Crystal; Space group; experiment; Method; Volume [Å³/atom]
trigonal CaCd2As2; P-3m1; volume 23.99 Å³/atom (diffraction); revPBE; 25